Calculated properties

crystal, symmetry, functional, formation enthalpy [eV per atom], lab value
VW2Mo2, C2/m, r2SCAN meta-GGA, -0.1, -
Ca3AlSb3, Pnma, r2SCAN+rVV10, -1.0, -
SmCu3Al4O12, Im-3, r2SCAN+U, -2.4, -
Li2MgCdP2, P-4m2, r2SCAN meta-GGA, -0.7, -
Ni2Cr2Ge2O9, P-3c1, r2SCAN+U, -1.9, -
PbSeS, Ima2, r2SCANh, -0.4, -
BaAg2SnTe4, I222, r2SCAN meta-GGA, -0.7, -
Sc5MgOs4, P4/m, DFT (PBEsol), -0.3, -
CuZn2AlTe4, I-42m, r2SCAN+rVV10, -0.5, -
Li2MgSn2Te4, R-3m, r2SCAN+rVV10, -0.7, -
TaS2, P63/mmc, r2SCAN meta-GGA, -1.2, "formation enthalpy -354 kJ/mol (powder, Kubaschewski's thermochemical tables)"
ordered GeTe0.5Se0.5, R3m, HSE06 hybrid DFT, -0.1, -